## ordered PbS0.25Se0.5Te0.25 (space group P2/m), biaxially strained by +1.6% in the (001) plane
r2SCAN meta-GGA results
longest distance from S to its first shell of neighbours: 3.099 Å
strain normal to the (001) plane: -1.663 %

## VPt3 (space group Pm-3m), -2% [111] uniaxial strain
DFT (PBEsol) results
remark: without LO-TO splitting
top optical phonon: 203 cm⁻¹

## Ba2CoAgC (space group P4/mmm)
r2SCAN meta-GGA results
calculated band gap: 0.0 eV

## LaCu (space group P63/mmc), on the lattice of LaIr
HSEsol results
density of states within about 0.2 eV of the Fermi level: 1.047 states/eV per atom

## Pd4AuIn (space group C2/m), at 6 GPa
r2SCAN meta-GGA results
remark: without LO-TO splitting
top optical phonon: 210 cm⁻¹

## ZrMoCN (space group P-6)
MACE-MPA-0 (machine-learned potential) results
energy of formation: -0.5 eV per atom

## ordered GaAs0.5P0.5 (space group P-4m2), superlattice with 4/4 periodicity
HSE06 hybrid DFT results
calculated band gap: 1.9 eV
experiment: GaAs0.5P0.5 (alloy, F-43m): band gap = 2.0 eV (300 K)

## zinc telluride (space group F-43m)
DD-RSH-CAM results
calculated band gap: 2.6 eV
experiment: band gap = 2.3 eV (300 K)

## HfTe (space group P-6m2), under an applied pressure of 4 GPa
r2SCAN meta-GGA results
calculated band gap: 0.0 eV

## CdIn2GeO6 (space group R-3), in the CdIn2SiO6 lattice
HSE06 hybrid DFT results
calculated smallest direct gap: 2.924 eV

## TaNi2Cu (space group I-4m2)
DFT (PBEsol) results
lowest optical phonon at the zone centre (negative if imaginary): 163.2 cm⁻¹
resistivity from phonons at 300 K (in the basal plane): 47.06 μΩ cm
resistivity from phonons at 300 K (along c): 225.5 μΩ cm
electron-phonon coupling constant λ: 0.907
electrons' mean free path at 300 K: 3.204 nm

## CsRbLi2Se2 (space group P4mm)
SevenNet-l3i5 (machine-learned potential) results
volume: 29 Å³ per atom

## Ag2SiSe3 (space group P21/c)
DFT (PBEsol) results
remark: without LO-TO splitting
top optical phonon: 446 cm⁻¹

## HfNi2B2 (space group I4/mmm)
SevenNet-l3i5 (machine-learned potential) results
remark: without LO-TO splitting
top optical phonon: 747 cm⁻¹

## Hf2ZrCN2 (space group P3m1)
DFT (PBEsol) results
lowest optical phonon at the zone centre (negative if imaginary): 103.8 cm⁻¹

## CaBr4 (space group P-1)
DFT (PBEsol) results
calculated band gap: 1.9 eV

## H4CuO2Br2 (space group C2/m)
PBEsol+U results
remark: not the ground state; doubtful
mean electron mass: 1.74 electron masses

## yttrium nitride (space group P63/mmc), under +4.5% shear between [1-100] and [11-20]
HSE06 hybrid DFT results
calculated band gap: 1.7 eV
experiment: unstrained YN (Fm-3m): band gap = 1.5 eV

## ordered MgScMo0.5W0.5O4 (space group C2/m)
HSE06 hybrid DFT results
remark: not the ground state
lowest optical phonon at the zone centre (negative if imaginary): -213.1 cm⁻¹

## PbSi3Ge4 (space group R3m), (0001) biaxial strain, ε∥ = -2.25%, ε⊥ = 0
r2SCAN meta-GGA results
mean distance to the nearest neighbour: 2.408 Å
shortest distance from Si to its first shell of neighbours: 2.353 Å
longest distance from Si to its first shell of neighbours: 2.407 Å

## LiSrAs (space group P4/nmm)
r2SCAN+SOC results
remark: doubtful
mean electron mass: 0.25 electron masses

## A15 vanadium-gallium, in the V3Al lattice
AM05 results
remark: doubtful
largest spin moment on one atom: 0.118 μB

## SrO2 (space group Cmcm), +2.25% uniaxial strain along [001], other dimensions held
r2SCAN+D3(BJ) results
lowest optical phonon at the zone centre (negative if imaginary): 84.23 cm⁻¹
mean electronic relative permittivity: 2.672
long-wavelength refractive index (mean over directions): 1.635

## NbMo2 (space group P4/nmm)
r2SCAN meta-GGA results
density: 9.624 g/cm³
mean distance to the nearest neighbour: 2.748 Å
lattice constant a: 3.188 Å
lattice constant c: 9.671 Å
mean distance from the Nb site to its 14 nearest neighbours: 2.985 Å